Computed values

When rhombohedral RbLaIn2Cl6 (No. 146) (biaxially strained by +1.6% in the (10-10) plane, cell otherwise fixed) is calculated with r²SCAN, the lowest zone-center optical phonon frequency (negative if imaginary) is 30.05 cm-1, the ⟨ε∞⟩ is 2.988 and the mean long-wavelength refractive index is 1.729.
We ran GGA-PBEsol on anti-NiAs-type niobium nitride and found that its elastic stiffness constant C13 is 181.8 GPa, its elastic stiffness constant C33 is 662.5 GPa, its elastic stiffness constant C44 is 213.6 GPa, its νH is 0.244, its vL (polycrystal) is 8.566 km/s and its transverse elastic wave velocity in the polycrystal is 4.983 km/s. Experimentally, NbN (hexagonal epsilon-NbN, P63/mmc) has a Poisson's ratio of 0.272 (ceramic, 300 K, ultrasonic interferometry), a longitudinal speed of sound of 8.77 km/s (ceramic, 300 K, ultrasonic interferometry) and a transverse speed of sound of 4.91 km/s (ceramic, 300 K, ultrasonic interferometry).